Computed values

Task: estimate the PBE result for K3ZnCl5 (I4/mcm, tetragonal) (remark: doubtful: it includes the strain energy of another functional's geometry).
Answer: enthalpy of formation -1.74 eV per atom

Task: estimate the r²SCAN+rVV10 result for ScGeSbTe4 (R3m, rhombohedral) ((0001) biaxial strain, ε = -1%).
Answer: unit-cell parameter a 4.130 angstrom, c lattice constant 42.36 angstrom, mass per unit volume 5.968 g/cm^3, average nearest-neighbour interatomic distance 2.885 angstrom, minimum first-shell coordination distance d_min of Sb 2.935 angstrom and maximum distance from Sb to its first-shell neighbors 3.249 angstrom

Q: What does PET-OMat-S (machine-learned potential) give for InAuP2 (P-4m2)?
A: The enthalpy of formation is 0.05 eV per atom.

Q: What does r2SCAN give for Hf2VPtSi4 (Pm, monoclinic) (+1% [100] uniaxial strain)?
A: The density of electronic states g(E) within roughly 0.2 eV on either side of the Fermi level is 0.486 states/eV per atom, the E(ε) − E(0) is 0.649 meV/atom and the uniaxial stress (+ tensile, − compressive) is 1.368 GPa.

Task: estimate the MACE-MPA-0 (machine-learned potential) result for tetragonal perovskite SRO (I4/mcm, tetragonal) ((001) biaxial strain, ε = -2.4%).
Answer: E(ε) − E(0) 8.239 meV/atom and avg. in-plane stress (+ = tension) -4.557 GPa

Q: What does PBEsol give for rock-salt lead selenide?
A: The mass per unit volume is 8.358 g/cm^3, the average nearest-neighbour interatomic distance is 3.052 angstrom, the unit-cell parameter a is 6.104 angstrom and the average of the 6 shortest interatomic distances from the Pb site is 3.052 angstrom.
Measurements on it find a density of 8.15 g/cm³ (300 K) and a = 6.147 Å (300 K).

Task: estimate the PBEsol result for Ga2AlPAs2 (P3m1, trigonal) ((11-20) biaxial strain, ε = +0.75%) (remark: without LO-TO splitting).
Answer: maximum zone-center phonon frequency (no LO-TO splitting) 408 1/cm

Task: estimate the PBE result for GeSi8C3 (Cm).
Answer: minimum first-shell coordination distance d_min of C 1.609 angstrom and maximum distance from C to its first-shell neighbors 2.010 angstrom

Task: estimate the PBE result for CsLaNb2O7 (P4/mmm, tetragonal) (+2% uniaxial deformation along [100], cell otherwise fixed) (remark: doubtful).
Answer: m_h* (harmonic average over directions) 1.637 mₑ

Q: What does PBEsol give for VTaNb2N4 (P-6m2, hexagonal) (ordered P-6m2 structure with 9% unlike-atom pairs)?
A: The enthalpy of formation is -1.34 eV per atom.

Q: What does PBE+U give for Sr3MnNiO6 (C2/c)?
A: The enthalpy of formation is -2.43 eV per atom.

Q: What does optB88-vdW give for LiAgCl2 (P4/mmm, tetragonal) (remark: doubtful)?
A: The m_h* (harmonic average over directions) is 0.981 mₑ.

Q: What does PET-MAD-S 1.6 (machine-learned potential) give for TaNbS8 (P422)?
A: The enthalpy of formation is -0.70 eV per atom.

Q: What does PBE give for tetragonal indium monotelluride (I4/mcm, tetragonal) (-1.5% [110] uniaxial strain)?
A: The unit-cell parameter a is 8.545 angstrom, the c lattice constant is 7.216 angstrom, the mass per unit volume is 6.112 g/cm^3, the average nearest-neighbour interatomic distance is 3.036 angstrom, the minimum first-shell coordination distance d_min of Te is 2.849 angstrom and the maximum distance from Te to its first-shell neighbors is 2.854 angstrom.
Measurements on unstrained InTe (I4/mcm) find a density of 6.29 g/cm³ (298 K). Measurements on unstrained InTe (TlSe type, tetragonal, I4/mcm) find a = 8.437, c = 7.139 Å.

Q: What does PBEsol give for In2GaAlO6 (P-6m2, hexagonal) (-2.25% biaxial strain in (0001), no Poisson relaxation)?
A: The E(ε) − E(0) is 18.04 meV/atom and the avg. in-plane stress (+ = tension) is -11.32 GPa.

Task: estimate the LDA result for a two-dimensional crystal of GeSb2Se4 (under an in-plane biaxial strain of -0.75%) (remark: doubtful).
Answer: electron affinity (EA) 5.56 eV

Task: estimate the TPSS result for cubic nickel oxide ((001) biaxial strain, ε = +0.75%) (remark: not the ground state).
Answer: density of electronic states g(E) within roughly 0.2 eV on either side of the Fermi level 0.253 states/eV per atom, Fermi-surface average of v_F 2.455 10⁵ m/s, spin polarization around the Fermi energy 17.45 % and largest on-site spin moment 1.608 μB
When NiO (Fm-3m) is measured, the ordered moment is 1.94 μB (for Ni, at 2 K, by neutron diffraction, on a powder).

Task: estimate the PBE+U result for LiFe5O4F8 (Cmmm, orthorhombic).
Answer: unit-cell parameter a 6.413 angstrom, unit-cell edge length b 6.864 angstrom and c lattice constant 9.154 angstrom

Task: estimate the MACE-MPA-0 (machine-learned potential) result for SnWS4 (Imma).
Answer: compression modulus 36 GPa

Task: estimate the r²SCAN+D3(BJ) result for a sheet of Mo4SSeTe6.
Answer: calculated electronic band gap 0.00 eV

Q: What does rev-vdW-DF2 give for MgGeO2 (Pnma, orthorhombic)?
A: The enthalpy of formation is -2.09 eV per atom.

Task: estimate the MACE-MPA-0 (machine-learned potential) result for HfTiZr2O8 (C222).
Answer: enthalpy of formation -3.47 eV per atom

Task: estimate the PBE+D3(BJ) result for 1T-tin disulfide (shear strain of +4.5% between the [11-20] and [1-100] directions) (remark: without LO-TO splitting).
Answer: maximum zone-center phonon frequency (no LO-TO splitting) 336 1/cm
In experiments on unstrained SnS2 (P-3m1), the highest zone-centre phonon is 339 cm⁻¹ (single crystal, room-temperature far-infrared reflectivity).

Task: estimate the PET-OMat-S (machine-learned potential) result for ZrTiGe2Si2 (F222, orthorhombic) ((001) biaxial strain, ε = +0.75%).
Answer: E(ε) − E(0) 1.268 meV/atom and avg. in-plane stress (+ = tension) 1.649 GPa

Q: What does AM05 give for CoNi4Cu5 (P-6m2, hexagonal) ((0001) biaxial strain, ε = +3%)?
A: The density of electronic states g(E) within roughly 0.2 eV on either side of the Fermi level is 0.994 states/eV per atom, the spin polarization around the Fermi energy is -28.76 % and the largest on-site spin moment is 1.631 μB.

Q: What does r2SCAN give for SrCaHfZrO6 (F-43m, cubic) (under an applied pressure of 3 GPa) (remark: doubtful)?
A: The m_h* (harmonic average over directions) is 1.254 mₑ.

Task: estimate the PBE result for Pr3CoNi (Pnnm, orthorhombic).
Answer: enthalpy of formation -0.13 eV per atom

Q: What does SevenNet-l3i5 (machine-learned potential) give for HfNb3O8 (Pmmm)?
A: The compression modulus is 224 GPa.

Q: What does PBE give for MAX-phase Ti2AlN ((0001) biaxial strain, ε = -1.6%)?
A: The density of electronic states g(E) within roughly 0.2 eV on either side of the Fermi level is 0.465 states/eV per atom, the E(ε) − E(0) is 7.151 meV/atom and the avg. in-plane stress (+ = tension) is -5.544 GPa.

Task: estimate the PBE result for K2LiBiCl6 (P4/mmm, tetragonal).
Answer: cell volume per atom 31.8 Å^3/atom

Q: What does LDA give for AuAg3In (R3m, rhombohedral) (+3% biaxial strain in (0001), no Poisson relaxation)?
A: The density of electronic states g(E) within roughly 0.2 eV on either side of the Fermi level is 0.302 states/eV per atom.

Task: estimate the SevenNet-0 (machine-learned potential) result for FePt2Ni9 (Cmmm, orthorhombic).
Answer: enthalpy of formation -0.01 eV per atom